1. Sn₂Ir [Fm-3m], +0.8% (001) biaxial strain: HSE06 computed E_gap 0.0 eV [measured: unstrained Sn2Ir (Fm-3m): band gap = 0 eV (a metal, no gap)]
2. HgZn₂Se₂Te [Cm], in the unit cell of Cd₂HgSe₂Te: CAM-B3LYP computed E_gap 2.9 eV
3. CuCoSe2 [P-4m2]: LDA (remark: not the ground state) computed E_gap 0.0 eV
4. Al₄Cu₂Fe [R-3m]: optB88-vdW computed E_gap 0.0 eV
5. Mo₃TiS₆Te₂ [P3m1]: HSE06+D3(BJ) computed E_gap 0.0 eV
6. monoclinic AgCNS, uniaxial [100] strain of +3%, laterally clamped: r2SCAN computed E_gap 2.8 eV [measured: AgCNS (C2/c): band gap = 3.4 eV (powder, nanostructure, diffuse reflectance)]
7. C₁₂H₁₂N₂O₂ [P-1], pressurized to 3 GPa: B3PW91 computed E_gap 2.3 eV
8. AlMn₂Ti [P4/mmm]: PBEsol+DMFT computed E_gap 0.0 eV
9. Al₄IrPt₂Cu [Cmmm]: LAK computed E_gap 0.0 eV
10. Ga₄Pt₅Mn [P4/mmm]: PBEsol+DMFT computed E_gap 0.0 eV
11. thortveitite-type cobalt pyrophosphate, UUD spin structure: N12-SX computed E_gap 4.0 eV
12. CdAu₂GeTe₄ [I-42m]: HSE06 computed E_gap 0.0 eV
13. IrAg2CuAl4 [P3m1], +1.5% biaxial strain in the (0001) plane, other dimensions held: r2SCAN computed E_gap 0.0 eV
14. SnIn₂PdO₆ [R3]: r2SCAN computed E_gap 0.0 eV
15. InLaH₆ [R-3m]: r2SCAN computed E_gap 0.0 eV
16. MnBSn [P2₁/m]: HISS (remark: doubtful) computed E_gap 1.0 eV
17. AlCuC₄N₄ [P-43m]: RS-DDH computed E_gap 6.0 eV
18. Cu₂SrGeS₄ [P3₂21]: HSE06 computed E_gap 2.6 eV [measured: Cu2SrGeS4 (trigonal): band gap = 2.8 eV]
19. 84R-silicon carbide: PBEsol computed E_gap 1.9 eV [measured: SiC (6H): band gap = 3.0 eV (approximate value)]
20. RhYH₆ [R-3m], -2% uniaxial deformation along [0001]: PBE0 computed E_gap 2.7 eV
21. AlSCl [R3m]: HSE06+D3 computed E_gap 4.9 eV
22. NbTa₃O₁₀ [P1], uniaxial [100] strain of +3%, laterally clamped: GW (G₀W₀@PBEsol) computed E_gap 4.3 eV
23. Cu3AgZn2Si2Se8 [C2]: M08-SO computed E_gap 3.6 eV
24. L12 YPt3 [Pm-3m]: LDA (VWN) computed E_gap 0.0 eV
25. In₅Ni₂Zr [I4/mmm]: LAK computed E_gap 0.0 eV
26. AgPdSrAsSb [P4/nmm]: HSE06 computed E_gap 0.0 eV
27. AlZnV₄C₂ [P-6m2], +3% uniaxial deformation along [1-100]: PBEsol computed E_gap 0.0 eV
28. molybdenum trioxide-II [P2₁/m]: HSE06 computed E_gap 3.2 eV [measured: MoO3 (Pnma): band gap = 2.9 eV (direct)]
29. Fe₃CoN₄ [Pmm2]: MS1 computed E_gap 0.0 eV
30. TiK₂PoO₆ [Fm-3m]: HSE06 computed E_gap 1.5 eV
31. C₆H₉N₃S₂ [P2₁]: HSE12 computed E_gap 3.2 eV
32. InRu₄Zr₅ [P4/mmm], uniaxial [100] strain of +2.4%, laterally clamped: r2SCAN computed E_gap 0.0 eV